| crystal | symmetry | system | method | remark | volume [Å³/atom] | experiment |
|---|---|---|---|---|---|---|
| Ba3Ti2SnO9 | Cmmm | - | PBE | - | 14 | - |
| Mo2S3Se | P3m1 | (0001) in-plane biaxial strain of -3% | GFN1-xTB (tight binding) | doubtful: it relaxed to a cell whose proportions differ from the given one's by over 8% | 17 | - |
| TaNb3O8 | Cmmm | - | PBEsol | - | 12 | - |
| W3MoCrN5 | P3m1 | -1% uniaxial strain along [0001] | SevenNet-l3i5 (machine-learned potential) | - | 10 | - |
| NbRuN2 | P-6 | - | PBEsol | - | 11 | - |
| GaAlNP | Pmm2 | (001) in-plane biaxial strain of +2% | r2SCAN+D3(BJ) | - | 15 | - |
| ScSi2TaO8 | I-4m2 | (110) in-plane biaxial strain of +1.5% | MACE-MPA-0 (machine-learned potential) | - | 11 | - |
| triiron phosphide (Fe3P) | I-4 | - | PBE | - | 11 | - |
| Li2SrTa2Se7 | I4/mmm | - | MACE-MPA-0 (machine-learned potential) | - | 23 | - |
| dhcp aluminum | - | - | EAM (force field) | - | 17 | Al (Fm-3m): volume = 16.41 Å³/atom (diffraction) |
| KH2PO3Te | Cm | +2.4% axial strain in the [010] direction | PBEsol | - | 16 | - |
| AgInSi | I4mm | - | rev-vdW-DF2 | - | 20 | - |
| SrFeO2 | P4/mmm | - | r²SCAN | - | 14 | volume = 13.84 Å³/atom (diffraction) |
| InGaS2 | P63mc | - | PBE+D3(BJ) | - | 24 | - |
| Y2ScBN4 | P2/m | - | r²SCAN | - | 12 | - |
| Al3InN4 | P-43m | at 3 GPa | PBE | - | 12 | - |